DFT-PBEsol predicts that Mg3S2Se (Immm) has a V/N of 18.3 A^3/atom.

Measurements on In (I4/mmm) find a volume of 26.02 Å³/atom (diffraction). r2SCAN+D3(BJ) gives In (I4/mmm) a V/N of 25.6 A^3/atom.

r2SCAN+D3(BJ) gives PbMgBa6O2 (Fm-3m, #225) a V/N of 33.3 A^3/atom.

PET-OMat-S+D3(BJ) (machine-learned potential) gives HgZn2Se3 (P1, #1) a V/N of 22.2 A^3/atom.